{"compound": "La2YAl3O9", "space_group": "Cmmm", "method": "LAK", "theoretical minimum direct band gap [eV]": 4.164}
{"compound": "TaGe", "space_group": "F-43m", "method": "DFT-PBE", "mass per unit volume [g/cm³]": 8.409, "average nearest-neighbour interatomic distance [Å]": 2.534, "lattice parameter a [Å]": 5.851, "average distance from the Ta site to its 4 nearest neighbors [Å]": 2.534}
{"compound": "tetragonal ordered CuCrP0.5As0.5", "space_group": "P4mm, #99", "method": "PET-OMat-S (machine-learned potential)", "mean atomic volume [A^3/atom]": 13.1}
{"compound": "NiSi2", "space_group": "Fm-3m", "system": "-1.5% biaxial strain in the (001) plane", "method": "AM05", "theoretical E_gap [eV]": 0.00}
{"compound": "hexagonal copper(I) gallium oxide", "space_group": "P-6m2, #187", "method": "MACE-MPA-0 (machine-learned potential)", "minimum optical phonon frequency ω_min at the Γ point (imaginary modes negative) [1/cm]": 92.39}
{"compound": "trigonal AlIn4BN6", "space_group": "P3m1, #156", "method": "DFT-PBEsol", "lattice parameter a [Å]": 3.352, "lattice parameter c [Å]": 16.08, "mass per unit volume [g/cm³]": 6.164, "average nearest-neighbour interatomic distance [Å]": 1.946}
{"compound": "EuCuP", "space_group": "P63/mmc", "method": "DFT (LDA)", "mass per unit volume [g/cm³]": 7.622, "average nearest-neighbour interatomic distance [Å]": 2.529, "lattice parameter a [Å]": 3.952, "lattice parameter c [Å]": 7.941, "average distance from the Eu site to its 12 nearest neighbors [Å]": 3.024, "experiment": "a = 4.11, c = 8.16 Å (15 K, powder XRD)"}
{"compound": "trigonal ordered In0.5Ga0.5N", "space_group": "P3m1, #156", "method": "GFN1-xTB (tight binding)", "bulk modulus [GPa]": 86}
{"compound": "monoclinic ordered Si0.5Sn0.5", "space_group": "Cm, #8", "method": "DFT (LDA)", "mean atomic volume [A^3/atom]": 25.6}
{"compound": "SrPbTi2O6", "space_group": "I-42m", "method": "PBE+U", "remark": "doubtful", "electron band mass [m_e]": 0.79}
{"compound": "tetragonal Ni4Pd3Ge4Si", "space_group": "I4mm, #107", "method": "DFT-PBEsol", "mean atomic volume [A^3/atom]": 13.5}
{"compound": "trigonal Al5In2BN8", "space_group": "P3m1, #156", "system": "under an applied pressure of 1.5 GPa", "method": "DFT-PBE", "mean atomic volume [A^3/atom]": 11.2}
{"compound": "monoclinic SnGe6Pb", "space_group": "Pm, #6", "system": "-2% isotropic strain within the (100) plane", "method": "DFT-r2SCAN", "remark": "doubtful: the k-mesh, or the interpolation on it, may be too coarse", "density of states N(E) averaged over approximately EF ± 0.2 eV [states/eV per atom]": 0.075}
{"compound": "monoclinic bismuth disulfide", "space_group": "C2/m, #12", "system": "+1% isotropic strain within the (001) plane", "method": "PBE+D3(BJ)", "lattice parameter a [Å]": 15.96, "unit cell dimension b [Å]": 4.037, "lattice parameter c [Å]": 11.19, "mass per unit volume [g/cm³]": 6.431, "average nearest-neighbour interatomic distance [Å]": 2.464, "d_min(S–first shell) [Å]": 2.055}
{"compound": "ordered MoS1.5Se0.5", "system": "2D sheet, strained +1.2% along both in-plane axes", "method": "DFT-PBEsol", "remark": "doubtful", "E_vac − E_CBM [eV]": 4.42}
{"compound": "SnGeSe2", "space_group": "Cm", "method": "MACE-MPA-0 (machine-learned potential)", "remark": "doubtful", "minimum optical phonon frequency ω_min at the Γ point (imaginary modes negative) [1/cm]": 22.58}